Simulation summary

Task: estimate the PBEsol result for monoclinic TiCrNaS4 in Cm, No. 8 (at 2.5 GPa).
Answer: lowest optical phonon at the zone centre (negative if imaginary) 71.98 cm⁻¹

Q: What does SCAN give for orthorhombic GaZnScSi in Pmmm, No. 47 (remark: doubtful: it includes the strain energy of another functional's geometry)?
A: The formation energy is -0.4 eV/atom.

Q: What does HSE06+D3(BJ) give for orthorhombic carborundum in Cmmm, No. 65?
A: The volume is 14 Å³/atom.
Experimentally, SiC (R3m) has a volume of 10.35 Å³/atom (diffraction).

Task: estimate the LDA result for GaGe5 in P-3m1.
Answer: density of states within about 0.2 eV of the Fermi level 0.453 states/eV per atom

Q: What does GW (G0W0 from r2SCAN) give for orthorhombic silver orthothiophosphate in Pmn21, No. 31 (-0.5% biaxial strain in the (100) plane)?
A: The calculated smallest direct gap is 2.201 eV.
Measurements on unstrained Ag3PS4 (Pmn21) find a band gap of 2.43 eV (powder, diffuse reflectance).

Task: estimate the PBEsol result for rhombohedral CuLiSc2O4 in R-3m, No. 166 (1 + 1 superlattice) (remark: doubtful).
Answer: electron effective mass 0.95 m_e

Task: estimate the HSE06 result for tetragonal Al2Pt2Ba in I4/mmm, No. 139.
Answer: formation energy -1.0 eV/atom

Task: estimate the LDA result for W3Se2Te4 in P3m1.
Answer: formation energy -0.2 eV/atom

Task: estimate the PBEsol result for rhombohedral Be3Mg2STe4 in R3m, No. 160.
Answer: elastic Debye temperature 242.2 K

Task: estimate the SevenNet-l3i5 (machine-learned potential) result for TaV2MoO6 in R3 (remark: without LO-TO splitting).
Answer: highest zone-center phonon 686 cm-1

Task: estimate the EAM (force field) result for tetragonal AgAuTi4 in P4/mmm, No. 123 (remark: doubtful: it relaxed to a cell whose proportions differ from the given one's by over 8%).
Answer: elastic constant C44 45.24 GPa, Poisson's ratio (Hill average) 0.375, longitudinal speed of sound in a polycrystal 4.307 km/s, transverse speed of sound in a polycrystal 1.927 km/s and elastic Debye temperature 247.2 K

Q: What does SCAN give for cubic IrV in Pm-3m, No. 221?
A: The volume is 14 Å³/atom.
When IrV (P4/mmm) is measured, the volume is 13.79 Å³/atom (diffraction).